Simulation summary

PtAu3Ag4 [P-1], neutral Pt vacancy, 32-atom cell; GAM; density of states within about 0.4 eV of the Fermi level 0.312 states/eV per atom
Zr₃Ga₃Al, (100) thin film, thickness ≈ 10 Å, indices referred to the ordered cell, Cd substituted for the outermost Al; LDA; computed band gap 0.00 eV
RuTlTeO6 [P312]; HISS; density of states within about 0.2 eV of the Fermi level 0.034 states/eV per atom; spin polarisation near the Fermi level -52.05 %; largest spin moment on one atom 1.272 μB
GeCr₂VSe₄S₂ [P1]; HSE06; largest spin moment on one atom 3.048 μB
UIr₂Ge₂ [P4/nmm], (100) facet, slab thickness = 4.1 Å; HSE06 (remark: not the ground state; doubtful); work function 3.81 eV
Mo₃N₂ [R3̄m], (101̄1) facet, slab thickness = 9.8 Å; r²SCAN+rVV10; work function 4.55 eV
NbNi₂Si₂ [I4/mmm], (100) facet, slab thickness = 7.2 Å; PBEsol; work function 4.89 eV
orthorhombic GeS [Pnma]; PBE0@PBE (remark: doubtful: the k-mesh, or the interpolation on it, may be too coarse); computed smallest direct gap 2.411 eV; vs measured: smallest direct gap 1.6 eV (single crystal, room-temperature absorption)
MgCd₃S₂Te₂ [Cm]; PBEsol; volume 28.6 Å³/atom
Ag₂BiSbF₈ [I4/mmm]; r2SCAN; shear modulus (Hill average) 26.86 GPa; Young's modulus (Hill average) 72.85 GPa; Poisson's ratio (Hill average) 0.356; longitudinal speed of sound in a polycrystal 4.297 km/s; transverse speed of sound in a polycrystal 2.030 km/s; elastic Debye temperature 276.8 K
Ba₂HfSe₄ [P2₁/m], Zr(Hf) center, sublattice concentration 1/4; SOGGA11 (remark: doubtful: it includes the strain energy of another functional's geometry); substitution energy 0.00 eV
Sc6GeTe2S3 [C2]; r2SCAN; bulk modulus 81 GPa
CsRbPdS2 [Imm2], (100) surface, 11.0 Å film; r2SCAN; surface energy 0.69 J/m2
Ba₄MgIn [P4/mmm]; HSE06 (remark: doubtful: it includes the strain energy of another functional's geometry); formation energy -0.21 eV/atom
V₅MnRu₄ [P4/mmm], (101) facet, slab thickness = 11.5 Å; HSE06; computed band gap 0.00 eV
SrMgH4 [Cmc21], (010) surface, 6.6 Å film; sX-LDA; electron affinity 2.33 eV
LaIn₃Bi₂ [C2/c]; r2SCAN; density of states within about 0.4 eV of the Fermi level 0.507 states/eV per atom
Cs₄RuO₄ [C2/m], (010) facet, slab thickness = 13.2 Å; HSE06; electron affinity 2.04 eV
MgTa3B8 [P6/mmm], Ag substituting for Mg, 1 in 4; r²SCAN+SOC (remark: doubtful); substitution energy 2.69 eV
SrZnO₂ [P3₁21]; rigid-ion Morse (force field); shear modulus (Hill average) 25.77 GPa; Young's modulus (Hill average) 70.32 GPa; elastic constant C11 131.7 GPa; elastic constant C12 82.36 GPa; elastic constant C13 64.42 GPa; elastic constant C33 104.5 GPa
HfTiSe₂Te₂ [Cm], two-dimensional (2D) nanosheet, 2L; r²SCAN+D3(BJ); mean distance to the nearest neighbour 2.656 Å; height between the outermost atoms 10.04 Å; mean spacing of the layers 6.509 Å
Zr₆CoIn₂ [P6̄2m], Sc(Zr) center (13-fold site), sublattice concentration 1/18; r2SCAN; density of states within about 0.4 eV of the Fermi level 1.045 states/eV per atom
Ge4SSeTe2 [R3m], Bi substituting for Te (site 1 of 2), 1 in 8; LDA; computed gap between filled and empty levels 0.000 eV
Al4Zr2C5 [R-3m], La substituting for Zr, 1 in 8; MS1 (remark: doubtful: it includes the strain energy of another functional's geometry); substitution energy 3.70 eV